compound	symmetry	theory	remark	mean atomic volume [Å^3/atom]	expt.
InO3H3	No. 148	MS2	-	9.2	-
La2O2Te	No. 139	r²SCAN+D3	-	22.1	volume = 22.26 Å³/atom (diffraction)
orthorhombic PdSe2	No. 61	AM05	-	22.5	volume = 21.20 Å³/atom (diffraction)
monoclinic SnCu2S3	-	BLYP	-	22.1	volume = 20.06 Å³/atom (293 K, diffraction)
Ag8GeS6	Pna21	vdW-DF-cx	it relaxed far from the starting structure	19.3	volume = 19.99 Å³/atom (diffraction)
Ba3Dy2P4S16	Pbcn	BLYP	-	27.9	volume = 24.72 Å³/atom (293 K, diffraction)
Cs2KMnF6	Fm-3m	SCAN	-	18.2	-
InHf2C MAX phase	No. 194	DFT (PBEsol)	-	17.2	-
RuO2	No. 136	revTPSS	-	10.5	volume = 10.46 Å³/atom (diffraction)
alpha-SnO	No. 129	r²SCANh	-	17.8	volume = 17.48 Å³/atom (diffraction)
SnSr2Se5	No. 18	DFT (PBE)	-	28.1	volume = 26.99 Å³/atom (293 K, diffraction)
rock-salt LaTe	No. 225	HSE06+D3	-	31.8	volume = 33.22 Å³/atom (diffraction)
C15 Fe2Lu	No. 227	r²SCANh	-	16.4	-
V4KO10	No. 63	r²SCAN+D4	-	13.1	volume = 13.26 Å³/atom (diffraction)
Bi4Pd3Ce3	No. 220	MS2	-	24.2	-
KLuW2O8	C2/c	DFT (PBE)	-	13.4	volume = 12.85 Å³/atom (293 K, diffraction)